formula & space group & case & method & remark & electron affinity [eV] & lab value \\
\hline
In$_2$GaP$_2$Sb & Imm2, #44 & (010) facet, 6.3 Å slab & HSE06 & - & 4.1 & - \\
PtGeTe & Pca2$_1$, #29 & (010) facet, 6.3 Å slab & r2SCAN & - & 4.6 & - \\
MgCdZnTe$_3$ & Cm, #8 & (010) facet, 8.9 Å slab & HSE06 & - & 3.3 & - \\
K$_2$SCl$_4$Br$_2$ & I4/m, #87 & (101) facet, 5.7 Å slab & PBEsol & - & 4.2 & - \\
ZrSe2 & P63mc & sheet, 2 layers & HSE06+D3 & - & 5.0 & ZrSe2 (P-3m1): electron affinity 5.02 eV ((001) face, photoemission threshold minus known band gap) \\
In$_4$Se$_3$S & - & ultrathin sheet & HSE06 & doubtful & 4.2 & - \\
silver tetrachloroaurate (AgAuCl$_4$) & - & Cl$_{Au}^{×}$ in a sheet, 36-atom supercell & HISS & - & 5.4 & - \\
WTiSiC$_3$ & P3m1, #156 & (11$\bar{2}$0) facet, 4.7 Å slab & r2SCAN+SOC & - & 4.3 & - \\
GeSiC$_2$ & Ama2, #40 & (100) facet, 7.9 Å slab & r2SCAN & - & 4.7 & - \\
LaLuO3 & P3m1 & (11-20) surface, 5.6 Å film & r2SCAN & - & 1.2 & - \\
KTlCu$_2$Cl$_4$ & I222, #23 & (010) facet, 11.0 Å slab & PBEsol & - & 3.0 & - \\
Mg$_2$SeI$_2$ & - & Sb$_{Se}$ in a sheet, 1 out of 7 & WC & - & 5.1 & - \\
HgZnSe$_2$ & - & thin film exposing the (100) face, thickness ≈ 11 Å, indexed as {10-10} in the underlying hexagonal cell & HSEsol & - & 4.4 & - \\
Hg3ZnSe2Te2 & R3m & (11-20) surface, 4.4 Å film & HISS & - & 3.6 & - \\
silicon diphosphide (SiP$_2$) & - & ultrathin sheet & PBEsol & - & 4.2 & - \\
Ga$_2$BN$_3$ & Imm2, #44 & (100) facet, 5.9 Å slab & r2SCAN+rVV10 & - & 3.4 & - \\
BaCaPb & P4/nmm & (101) surface, 8.9 Å film & HSE06 & - & 3.6 & - \\
CdZn$_4$Se$_2$Te$_3$ & Cm, #8 & (010) facet, 8.5 Å slab & r2SCAN & - & 3.5 & - \\
t-hafnium(IV) oxide & - & (101) facet, 11.7 Å slab & LDA & - & 3.0 & HfO2 (phase not stated): electron affinity 2.5 eV \\
BeCN$_2$ & I$\bar{4}$m2, #119 & (100) facet, 5.9 Å slab & HISS & - & 1.2 & - \\
IrIn$_2$BiO$_8$ & Cmmm, #65 & (010) facet, 3.5 Å slab & PBEsol & not the ground state & 5.6 & - \\
Mg$_3$SSe$_2$ & Immm, #71 & (001) facet, 11.4 Å slab & HISS & - & 3.3 & - \\
LiCaAs & P4/nmm, #129 & (001) facet, 13.7 Å slab & r2SCAN & - & 1.4 & - \\
WSSe & Pnma & sheet, 2 layers & r2SCAN & - & 3.8 & - \\
BaMnP$_2$Se$_8$ & P$\bar{3}$, #147 & (10$\bar{1}$0) facet, 10.5 Å slab & WC & - & 5.4 & - \\
sodium metathioantimonite (NaSbS$_2$) & - & thin film exposing the (001) face, ca. 11 Å thick & optB86b-vdW & - & 4.3 & - \\
SnGeSSe & Pmmn & (100) surface, 4.0 Å film & HSE06 & - & 3.5 & - \\
Sr$_5$SSe$_4$ & I4/mmm, #139 & (100) facet, 6.5 Å slab & HISS & - & 2.3 & - \\
GaAl2N3 & P31m & (10-10) surface, 9.4 Å film & EV93 & - & 2.6 & - \\
CaPb$_2$Br$_6$ & C2/m, #12 & ultrathin sheet, number of layers: 1 & sX-LDA & - & 4.0 & - \\
lutetium vanadate (LuVO$_4$) & P2/c, #13 & (001) facet, 10.1 Å slab & HSE06 & - & 4.6 & - \\
Ba$_2$ThAg$_2$Se$_5$ & C2/m, #12 & (100) facet, 6.3 Å slab & HSE06 & - & 3.1 & - \\